With EAM (force field), we obtain for Co2PtCu4 [P1] a B_0 of 161 GPa.
Calculations on CdHgS2 (11-20) [P3m1] (6.2 Å film) with DFT (r2SCAN) yield a theoretical direct band gap of 2.048 eV.
With r²SCAN+D3(BJ)-ATM, we obtain for Nb4InTe4Se4 (001) [F-43m] (16.5 Å film) an electronic density of states near the Fermi level (within about 0.2 eV) of 0.468 states/eV per atom.
Calculations on a neutral Ge vacancy (site 5 of 7) in Ge7C [Imm2] (32-atom cell, C-rich) with hybrid DFT (HSE06) (remark: doubtful: it includes the strain energy of another functional's geometry) yield a ΔE_f of 2.91 eV.
With PBEsol+U, we obtain for PdNiF6 (11-20) [R-3] (12.3 Å film) (remark: doubtful: it includes the strain energy of another functional's geometry) a surface energy of 0.88 J m⁻².
With r²SCAN+rVV10, we obtain for Sn at the Nb position (Sn_Nb) in TaNbC2 [P-6m2] (1 in 8) (remark: doubtful) an electronic density of states near the Fermi level (within about 0.4 eV) of 0.332 states/eV per atom.
Calculations on a neutral native Sr interstitial (Sr_i) in Sr2LuWO6 [C2/m] (30-atom cell) with hybrid DFT (HSE06) yield an electronic density of states near the Fermi level (within about 0.4 eV) of 0.157 states/eV per atom.
With r²SCAN+rVV10, we obtain for Ti8In (001) [I4/mmm] (3.9 Å film) a surface energy of 1.86 J m⁻².
Calculations on S at the Te position (S_Te) in stannite Cu2ZnSiTe4 (1 in 16) with DFT (r2SCAN) yield a cell length a of 5.940 Å, a length of lattice vector c of 11.78 Å, a mean dopant–neighbour distance over the 4 closest atoms of 2.327 Å and a change in average atomic volume of -2.271 %.
Calculations on Co2Ge (100) [Pnma] (9.9 Å film) with DFT (PBEsol) yield a surface energy of 2.03 J m⁻².
With hybrid DFT (HSE06), we obtain for a neutral missing Si atom (V_Si) in Cs2SiH6 [P-3m1] (54-atom cell, from the pure elements) (remark: doubtful: it includes the strain energy of another functional's geometry) a ΔE_f of 2.02 eV.
Calculations on La6AlSb2 [P-62m] with DFT (PBEsol) yield a V/N of 30.9 Å³/atom.
With r²SCAN+rVV10, we obtain for CoCu2Al (010) [C2/m] (8.1 Å film) (remark: doubtful: it includes the strain energy of another functional's geometry) a surface energy of 2.25 J m⁻².
Calculations on Li at the Ga position (Li_Ga) in Ca3Mg2Ga [C2/m] (1 in 6) with PET-OMAD-S (machine-learned potential) yield a substitution energy of 0.94 eV.
Calculations on a neutral missing Mg atom (V_Mg) (next to 6 Mg, 2 Y and 4 Zn) in Mg7YZn5 [Cm] (26-atom cell) with r²SCAN-L yield an electronic density of states near the Fermi level (within about 0.4 eV) of 0.394 states/eV per atom.
With r²SCAN+D3(BJ), we obtain for an atomically thin sheet of Li2TeCl6 [P-31m] (1 layer) a formation energy from the elements of -1.33 eV atom⁻¹.
With optB88-vdW, we obtain for the (11-20) surface of Mg4PtSi2 [R-3m] (4.4 Å film) (remark: doubtful: it includes the strain energy of another functional's geometry) a surface energy of 1.03 J m⁻².
Calculations on a thin (001)-oriented layer of Pt6Ni2Al (about 8 Å thick (on the ordered crystal's own axes)) with rMS-RPBEl yield a magnetic moment of 0.25 μ_B/atom.
Calculations on Ru substituting for Co in HfTiMoCo [F-43m] (1 in 8) with BEEF-vdW yield an electronic density of states near the Fermi level (within about 0.4 eV) of 0.980 states/eV per atom.
With r²SCAN+rVV10, we obtain for the (100) surface of Ti3Pt2NiSi3 [Imm2] (8.1 Å film) a surface energy of 2.56 J m⁻².
With DFT-LDA, we obtain for Zr substituting for Ti in TiPtSi [Pnma] (1 in 8) (remark: doubtful: it includes the strain energy of another functional's geometry) a substitution energy of -0.34 eV.
Calculations on Tl at the Hg position (Tl_Hg) (site 1 of 3) in Cd2Hg5Te7 [I-4m2] (1 in 10) with vdW-DF-C09 (remark: doubtful: it includes the strain energy of another functional's geometry) yield a substitution energy of 0.25 eV.
Calculations on Sc4RhNi2 (0001) [R-3m] (7.2 Å film) with DFT (PBEsol) yield an electronic density of states near the Fermi level (within about 0.2 eV) of 0.685 states/eV per atom.
As measured, Mo0.5W0.5Se2 (monolayer, P63/mmc) has an optical gap of 1.63 eV (monolayer, 12 K, photoluminescence). Calculations on a neutral Mo-on-Se antisite (site 4 of 4) in WMoSe4 [R3m] (24-atom cell) with HSEsol yield a theoretical largest eigenvalue gap in the neighborhood of the Fermi level of 0.900 eV, a theoretical occupied-unoccupied gap of 0.900 eV, a net μ_spin per cell of 2 μ_B and a max. atomic spin moment m_s of 2.025 μ_B.
With DFT-LDA, we obtain for Tl3In2I5 (110) [C2/m] (9.2 Å film) an E_vac − E_CBM of 3.31 eV.
With HLE17, we obtain for Au at the Ni position (Au_Ni) in 2H-BaNiO3 (1 in 6) a net μ_spin per cell of 0.991 μ_B and a max. atomic spin moment m_s of 0.468 μ_B.
In the lab, ZrO2 (P21/c) shows a band gap of 5.5 eV. Calculations on cotunnite-type ZrO2 with r²SCANh yield a theoretical energy gap of 4.26 eV.
Calculations on Al2PN (010) [Cm] (15.6 Å film) with HSE06@PBE yield a theoretical direct band gap of 3.433 eV.
Calculations on Ta at the Nb position (Ta_Nb) in palmierite-type Ba3Nb2O8 (1 in 4) with DFT (r2SCAN) (remark: doubtful) yield a substitution energy of -0.45 eV.
With r²SCAN+rVV10, we obtain for Cr at the Ta position (Cr_Ta) in HfTaSe2Te2 [Cm] (16.7% Cr) an electronic density of states near the Fermi level (within about 0.4 eV) of 0.382 states/eV per atom, a spin polarization near E_F of -0.86 %, a net μ_spin per cell of 2.814 μ_B and a max. atomic spin moment m_s of 3.050 μ_B.
With DFT (r2SCAN), we obtain for S at the O position (S_O) in Ba2LaRuO6 [R-3] (1 in 18) (remark: not the ground state) a theoretical largest eigenvalue gap in the neighborhood of the Fermi level of 0.885 eV and a theoretical occupied-unoccupied gap of 0.885 eV.
Calculations on a neutral missing Hf atom (V_Hf) (site 1 of 2) in Hf4Nb2Al3C3 [C2/c] (24-atom cell, from the pure elements) with hybrid DFT (HSE06) (remark: doubtful: it includes the strain energy of another functional's geometry) yield a ΔE_f of 5.32 eV.